Simulation summary

TiAg4Al [Cmmm] was studied in HSE06, where its average DOS within approximately ±0.2 eV of the Fermi level equals 0.304 states/eV per atom.
Within r²SCAN+SOC, Cd<sub>3</sub>Be<sub>2</sub>STe<sub>4</sub> [Imm2] (at p = 8 GPa) is found to have a theoretical band-gap energy of 1.60 eV.
Sc6In3PN2 [C2/m] was studied in WC, where its average DOS within approximately ±0.4 eV of the Fermi level equals 0.474 states/eV per atom.
Within PET-OMat-S (machine-learned potential), tetragonal InAgSe<sub>2</sub> (biaxial ε<sub>∥</sub> = +0.5%, (110) plane) (remark: without LO-TO splitting) is found to have a highest phonon wavenumber at q = 0 (without LO–TO splitting) of 190 cm-1. In experiments on unstrained InAgSe2 (I-42d), the highest zone-centre phonon is 219 cm⁻¹ (single crystal, polarised far-infrared reflectivity at room temperature).
CsPSSe<sub>2</sub> [Immm] (ε_[100] = -0.8%, uniaxial) was studied in PET-OMAD-S (machine-learned potential) (remark: without LO-TO splitting), where its highest phonon wavenumber at q = 0 (without LO–TO splitting) equals 506 cm-1.
Within BEEF-vdW, LiNbO3-type ZnGeO3 [R3c] is found to have a volume per atom of 10.0 Å^3/atom.
Within LDA, BiAu<sub>2</sub>In [Pm] (at p = 8 GPa) is found to have an average DOS within approximately ±0.2 eV of the Fermi level of 0.370 states/eV per atom and a mean carrier speed at the Fermi energy of 9.772 10⁵ m/s.
Within LDA, V3Sn [P4/mmm] is found to have an average DOS within approximately ±0.2 eV of the Fermi level of 0.922 states/eV per atom and a mean carrier speed at the Fermi energy of 2.306 10⁵ m/s.
AlAgS<sub>2</sub> [P3m1] was studied in HSE06 (remark: doubtful: it includes the strain energy of another functional's geometry), where its structural energy difference relative to the R-3m form equals 21.15 meV/atom.
Within PET-OMAD-S (machine-learned potential), SnCdPb<sub>2</sub>Te<sub>4</sub> [P4mm] (-2.4% biaxial strain parallel to (110), zero out-of-plane strain) is found to have a strain energy of 15.00 meV/atom and a half-trace of the in-plane stress tensor (compression negative) of -3.445 GPa.
Hf<sub>2</sub>CSi [P6<sub>3</sub>/mmc] was studied in HSE06 (remark: without LO-TO splitting), where its highest phonon wavenumber at q = 0 (without LO–TO splitting) equals 599 cm-1.
Sr2AlIn3 [Cm] was studied in r2SCAN, where its ρ<sub>calc</sub> equals 5.289 g cm⁻³, its mean distance to the closest neighbouring atom equals 3.042 Å, its a-axis lattice constant equals 11.67 Å, its lattice constant b equals 5.012 Å, its cell parameter along the c axis equals 8.125 Å and its angle between the a and c axes of the conventional cell equals 133.8 deg.
Ga<sub>3</sub>AlYSr [R3m] was studied in r²SCAN+D3(BJ), where its average DOS within approximately ±0.4 eV of the Fermi level equals 0.447 states/eV per atom and its excess enthalpy over a mechanical mixture of F-43m SrYAl<sub>4</sub> and F-43m SrYGa<sub>4</sub> equals -11.44 meV/atom.
Y2IrNi3 [R-3m] was studied in r2SCAN, where its volume per atom equals 15.8 Å^3/atom.
Within r2SCAN, GaIn<sub>5</sub>AsPSb<sub>4</sub> [Cm] (ε_[100] = +1%, uniaxial) is found to have an a-axis lattice constant of 19.56 Å, a lattice constant b of 4.441 Å, a cell parameter along the c axis of 8.911 Å, a ρ<sub>calc</sub> of 5.453 g cm⁻³, a mean distance to the closest neighbouring atom of 2.649 Å and a shortest bond length from Sb to its first coordination sphere of 2.657 Å.
Within TM, GaPdPt<sub>2</sub> [P4/mmm] is found to have a formation energy from the elements of -0.42 eV per atom.